DFT results

orthorhombic Sb4Se3S3 (space group #26) | hybrid DFT (HSE06) | theoretical E_gap: 1.49 eV [experimental value: Sb4Se3S3 (alloy, Pnma): band gap 1.33 eV (nanostructure, optical absorption)]
tetragonal SrMg2Cd9 (space group #141), elements: metals | DFT-PBEsol | formation energy E_f of the most favorable swap defect between two different elements: -0.05 eV
rhombohedral Zr13Se24 (space group #148) | r2SCAN+rVV10 | formation energy from the elements: -1.57 eV atom⁻¹
scheelite-type strontium molybdate(VI) | r2SCAN+rVV10 | net magnetization: 0.00 μ_B/atom
tetragonal Ti4MoTe4 (110) (space group #87) | DFT (r2SCAN) | specific surface energy: 0.25 J m⁻²
cubic Ta3In (221) (space group #223) | DFT (r2SCAN) | specific surface energy: 2.14 J m⁻²
orthorhombic Ba2La2Se5 (space group #63) | DFT (r2SCAN) | ρ: 5.12 g cm⁻³ | formation energy with respect to competing phases: 40 meV/atom | E_coh per atom: 5.07 eV atom⁻¹
chalcopyrite cadmium silicon diarsenide (110) | DFT (r2SCAN) | IP: 5.43 eV